At the PBEsol level, TaW3Si3Ge [Pmm2] (-0.8% (100) biaxial strain) shows a unit-cell parameter a of 2.755 Å, a lattice parameter b of 4.805 Å, a lattice parameter c of 8.977 Å, a ρ_calc of 12.43 g/cm3, a mean NN distance of 2.599 Å and a smallest first-neighbour distance of tantalum of 2.659 Å.
At the PBE level, In3PAs2 [P3m1] (ε_[0001] = +2%, uniaxial) shows an average lateral strain of -0.419 %.
According to PBEsol, cubic pyrochlore Cd2Re2O7 has a unit-cell parameter a of 10.27 Å, a ρ_calc of 8.706 g/cm3 and a mean NN distance of 2.013 Å. As measured, it has a = 10.223 Å (α-pyrochlore) and a density of 8.82 g/cm³ (pyrochlore, single crystal, pycnometry).
According to PBEsol, gray tin (tin) (remark: without LO-TO splitting) has an ω_max(Γ) of 183 cm⁻¹. In experiments on Sn (diamond cubic (alpha-Sn), Fd-3m), the highest zone-centre phonon is 198 cm⁻¹ (film, 300 K, Raman spectroscopy).